Simulation summary

Within PBEsol, Zn2HfSnO6 (R3) is found to have a mean electron mass of 0.29 m_e. Within PBEsol, LiNbSe3 (C2) is found to have a density of states within about 0.4 eV of the Fermi level of 0.352 states/eV per atom and an energy relative to the C2/m order of 32.32 meV/atom. Within SevenNet-0 (machine-learned potential), Hf₃GeO₈ (#8) is found to have an energy of formation of -3.05 eV/atom. Within PBE, the molybdenum vanadium carbide MoVC₂ (#51) (+1.5% biaxial strain in the (010) plane) is found to have a lattice constant a of 5.606 Å, a lattice constant b of 2.858 Å, a lattice constant c of 5.077 Å, a density of 6.977 g/cm³, a mean distance to the nearest neighbour of 2.167 Å and a shortest distance from V to its first shell of neighbours of 2.155 Å. W3S5Se (Cm) (+1% biaxial strain in the (001) plane) was studied in LDA, where its calculated band gap equals 0.78 eV. Within PET-OMAD-S (machine-learned potential), WMoN2 (P-3m1) is found to have an elastic constant C44 of 296.5 GPa. Within LDA, a two-dimensional (2D) nanosheet of hafnium molybdenum tin sulfide Hf₂MoSnS₈ is found to have a density of states within about 0.2 eV of the Fermi level of 0.485 states/eV per atom and a largest spin moment on one atom of 0.017 μB. Within r2SCAN, SrFeB3O7 (Cmme) is found to have a largest spin moment on one atom of 4.140 μB. Ti (P6/mmm) (+3% biaxial strain in the (10-10) plane) was studied in PBE, where its lattice constant c equals 2.916 Å, its density equals 4.457 g/cm³, its mean distance to the nearest neighbour equals 2.695 Å, its shortest distance from Ti to its first shell of neighbours equals 2.584 Å, its longest distance from Ti to its first shell of neighbours equals 3.059 Å and its strain normal to the (10-10) plane equals -1.957 %. Experimentally, unstrained Ti (P6/mmm) has a = 4.627, c = 2.83 Å (polycrystal, X-ray diffraction). Experimentally, unstrained Ti (P63/mmc) has a density of 4.5 g/cm³ (298 K). Within r2SCAN, rock-salt ZrN (#225) (+3% uniaxial strain along [001]) is found to have a volume of 12.3 Å³/atom. Measurements on unstrained ZrN (Fm-3m) find a volume of 11.99 Å³/atom (diffraction). Within GW (G₀W₀@PBE), the lanthanum oxide La₂O₃ (#191) (started as P321) is found to have a calculated band gap of 2.60 eV. In experiments on La2O3 (P-3m1), the band gap is 5.5 eV (optical edge). Within AM05, In4Al4P4Sb3As (R3m) (+1% biaxial strain in the (0001) plane) is found to have an energy relative to the unstrained cell of 2.055 meV/atom and a mean in-plane stress, positive in tension of 1.257 GPa. the Co-Pd compound Co₅Pd₃ (#187) (-0.5% uniaxial strain along [0001]) was studied in MACE-MPA-0 (machine-learned potential), where its volume equals 12.8 Å³/atom. CdGeAs₂ (#39) was studied in WC (remark: doubtful: it includes the strain energy of another functional's geometry), where its energy relative to the I-42d order equals 30.01 meV/atom. Within PBEsol, α-GaN (remark: without LO-TO splitting) is found to have a top optical phonon of 677 cm-1. Experiment gives it a highest zone-centre phonon of 692 cm⁻¹ (300 K, inelastic x-ray scattering). Zr₆CN₃ (#146) was studied in PET-MAD-S 1.6 (machine-learned potential), where its lowest optical phonon at the zone centre (negative if imaginary) equals 159.5 cm⁻¹. Within LDA, TaNi₆Ge₃Si₃ (#187) is found to have a calculated band gap of 0.00 eV. Within r2SCAN, the strontium copper arsenide SrCu₄As₂ (#166) (-3% biaxial strain in the (0001) plane, other dimensions held) is found to have a mean distance to the nearest neighbour of 2.501 Å, a shortest distance from As to its first shell of neighbours of 2.390 Å and a longest distance from As to its first shell of neighbours of 3.073 Å. the tantalum niobium nitride Ta₃Nb₄N₇ (#12) was studied in PBEsol, where its lattice constant a equals 13.39 Å, its lattice constant b equals 3.091 Å, its lattice constant c equals 7.678 Å, its density equals 11.42 g/cm³, its mean distance to the nearest neighbour equals 2.164 Å and its β of the conventional cell equals 112.1 °. Within rev-vdW-DF2, Sn₄C₃Ge (#160) (+2.4% biaxial strain in the (0001) plane) is found to have a calculated band gap of 0.00 eV. Within MACE-MPA-0 (machine-learned potential), Cd₃SeTe₂ (#119) (+1.6% biaxial strain in the (001) plane, other dimensions held) is found to have an energy relative to the unstrained cell of 3.915 meV/atom and a mean in-plane stress, positive in tension of 1.101 GPa. Within PBE+U, the europium cadmium oxide EuCdO₂ (#182) is found to have a largest spin moment on one atom of 6.690 μB. Within rev-vdW-DF2, GaBS2 (P-6m2) is found to have a mean electron mass of 0.51 m_e. the tungsten phosphide WP (#109) (on the lattice of TaP) was studied in PBEsol, where its mean distance to the nearest neighbour equals 2.517 Å and its mean distance from the W site to its 6 nearest neighbours equals 2.517 Å.